{"formula": "GaAl₅N₆", "sg": "Cm", "xc": "LDA", "lattice constant a [Å]": 11.34, "lattice constant b [Å]": 3.105, "lattice constant c [Å]": 7.335, "β of the conventional cell [°]": 104.6}
{"formula": "CaHfIrZn", "sg": "F4̄3m", "xc": "PBEsol", "volume [Å³/atom]": 18.3}
{"formula": "WMo₂Si₆", "case": "(001) slab, about 10 Å thick ({100} on the underlying tetragonal axes), with Ta for the outermost Mo", "xc": "AM05", "work function [eV]": 4.59}
{"formula": "Sb₂SeTe₂", "sg": "R3m", "case": "nanosheet, 1 layer", "xc": "LDA", "remark": "doubtful", "electron affinity [eV]": 4.75}
{"formula": "HfSn₂Se₆", "sg": "C2/m", "xc": "HSE06@PBE", "theoretical band gap [eV]": 0.67}
{"formula": "ordered Hf₀.₅Zr₀.₅N", "sg": "P6̄m2", "xc": "LDA", "density of states within about 0.4 eV of the Fermi level [states/eV per atom]": 0.255}
{"formula": "CoNiSi₄", "sg": "P4/mmm", "case": "V_Si⁰, 24-atom cell, from the pure elements", "xc": "PBEsol", "formation energy [eV]": 2.43}
{"formula": "TiPdSi2", "sg": "Pmc21", "xc": "PBEsol", "lattice constant a [Å]": 3.726, "lattice constant b [Å]": 4.757, "lattice constant c [Å]": 6.532, "density [g/cm³]": 6.036, "mean distance to the nearest neighbour [Å]": 2.440, "shortest distance between two atoms [Å]": 2.434}
{"formula": "fluorite-type LaH2", "sg": "Fm-3m", "case": "(110) surface, 9.9 Å film", "xc": "r2SCAN+D4", "work function [eV]": 1.64}
{"formula": "FeMo", "sg": "Pm-3m", "xc": "LDA", "density of states within about 0.4 eV of the Fermi level [states/eV per atom]": 1.200, "spin polarisation near the Fermi level [%]": 34.15, "largest spin moment on one atom [μB]": 1.763}
{"formula": "Cs₂LiGaF₆", "sg": "P3̄m1", "xc": "PBEsol", "formation energy [eV/atom]": -2.85}
{"formula": "Co3NiSi8", "sg": "Pm-3m", "case": "Ge substituting for Si, 1 in 16", "xc": "revPBE", "density of states within about 0.4 eV of the Fermi level [states/eV per atom]": 0.276}
{"formula": "rh-indium oxide(0001) surface", "case": "9.7 Å film", "xc": "HSE06@PBE", "theoretical smallest direct gap [eV]": 2.811, "experimental value": "bulk In2O3 (cubic bixbyite, Ia-3): band gap = 2.7 eV (single crystal, photoemission)"}
{"formula": "HfZnO3", "sg": "R32", "xc": "PBEsol", "volume [Å³/atom]": 11.5}
{"formula": "AgTaS₃", "sg": "Cmcm", "xc": "r2SCAN", "lattice constant a [Å]": 3.387, "lattice constant b [Å]": 14.14, "lattice constant c [Å]": 7.782, "experimental value": "a = 3.376, b = 14.061, c = 7.749 Å (diffraction, on the paper's own axes)"}
{"formula": "KNaTaNbO₆", "sg": "Pmmm", "xc": "PBE", "electron effective mass [m_e]": 0.40}